Computed values

Crystal; Space group; System; Method; Remark; Volume [Å³ per atom]; experiment
Sn5Ge4Si; Imm2, No. 44; -; vdW-DF-C09; -; 29; -
tetradymite-type Sb2SeTe2; -; -; LDA; -; 30; volume 30.32 Å³/atom (302 K, diffraction)
HfSe; P63/mmc, No. 194; -; MS-PBEl; -; 19; -
Sr4SeTeS2; Cmmm, No. 65; -; PBEsol; -; 30; -
CrCuTe4; P2/m, No. 10; -; optPBE-vdW; -; 27; -
CrPdNi4; F-43m, No. 216; -; HSE06; not the ground state; 13; -
MgHfBi; P4/nmm, No. 129; -; r2SCAN+SOC; -; 24; -
Ru5Cu; P-6m2, No. 187; -; MACE-MPA-0 (machine-learned potential); -; 14; -
Ti2CuIn; P4/mmm, No. 123; -; HSE12s; -; 17; -
copper gallium diselenide; P3m1, No. 156; -; r2SCAN; -; 22; CuGaSe2 (I-42d): volume 21.76 Å³/atom (293 K, diffraction)
Ba3Ti2S6; I4/mmm, No. 139; -; r2SCAN; -; 26; -
iron(II) sulfide; P63/mmc, No. 194; -; HSE06; -; 13; FeS (P-62c): volume 15.11 Å³/atom (diffraction)
HfZr2In9; Fmmm, No. 69; -; HSE06; -; 22; -
YInSc2Te2; P4mm; +0.8% biaxial strain in the (001) plane; r2SCAN; -; 27; -
gamma′-tetracobalt nitride; -; +3% biaxial strain in the (111) plane; r2SCAN+rVV10; -; 10; -
Nb6CN2; P-31m; -; HISS+SOC; -; 13; -
LiCl2; P-1; -; PBEsol; -; 23; -
Rb2Au2SeS; Amm2, No. 38; -; HSE06; -; 33; -
PdGe; P213; -; MS-PBEl; doubtful: the cell isn't fully relaxed; 16; PdGe (Pnma): volume 15.75 Å³/atom (diffraction)
Al3B2N5; R3m; -; r2SCAN; -; 9; -
Ir2GaAl; P4/mmm, No. 123; -; r2SCAN; -; 14; -
Ge2CSi5; I-4, No. 82; -; SCAN+rVV10; -; 17; -
GeHfO3; R3m, No. 160; -; PBEsol; -; 14; -
Hf2W; I4/mmm, No. 139; -; rMS-RPBEl; -; 20; -
V2W; Fmmm; -; r2SCAN; -; 14; -
BeZnGe2N4; I-4; at 1.5 GPa; BEEF-vdW; -; 11; -
GaSnO3; P-31m, No. 162; -; r2SCAN; -; 15; -
RuIr4; R-3m, No. 166; -; HSE06; -; 14; -
BeMg3S2Te2; R3m, No. 160; -; r2SCAN; -; 25; -
Bi2S2Te; C2/m, No. 12; +0.75% uniaxial strain along [100]; r2SCAN+D3(BJ); -; 29; -
AgBiO2; R-3m, No. 166; -; MACE-MPA-0 (machine-learned potential); -; 19; -
AgInSb; P4/nmm; -; AM05; -; 25; -